1. NaLiB2C2 in P-6m2, +3% uniaxial strain along [0001]: HSE06@PBE computed smallest direct gap 1.684 eV
2. Pb₃CdSe₄ in P4/mmm, No. 123, (100)-plane biaxial strain: +2%, cell clamped out of plane: DFT-HSE06 computed smallest direct gap 0.948 eV
3. FeC₆Ge₂N₆ in P-3, No. 147: DD-RSH-CAM (remark: doubtful: the cell's symmetry or starting geometry may have kept it from a lower structure) computed smallest direct gap 6.676 eV
4. ZnSb₂O₆ in C2/m, No. 12, 20 GPa: M05 computed smallest direct gap 4.185 eV; vs experimental value: ZnSb2O6 (P42/mnm) at ambient pressure: band gap = 3.31 eV (single crystal, 295 K, UV-vis absorption edge)
5. 2H-LiTaS2 in P63/mmc: optB88-vdW computed smallest direct gap 1.620 eV
6. RbAu₂As in Cmcm, No. 63: DFT-HSE06 computed smallest direct gap 1.763 eV
7. InSO₃H in P-1, No. 2: DFT-PBEsol computed smallest direct gap 1.916 eV
8. C₆H₆BrN in P2₁/m, No. 11, 6 GPa: rVV10 computed smallest direct gap 3.365 eV
9. SrTeO₃ in P2₁/c, No. 14: DFT-HSE06 computed smallest direct gap 5.116 eV
10. LiBa₄TaNb₂O₁₂ in I4/mmm, No. 139, same cell size and shape as LiSr₄TaNb₂O₁₂: DFT-r2SCAN computed smallest direct gap 2.988 eV
11. Bi₇PS₁₂ in Pm, No. 6: HSE06+D3 computed smallest direct gap 1.417 eV
12. K₂SI₃Br₃ in Fmm2, No. 42, (001) biaxial strain, ε = +2.4%: DFT-r2SCAN computed smallest direct gap 1.146 eV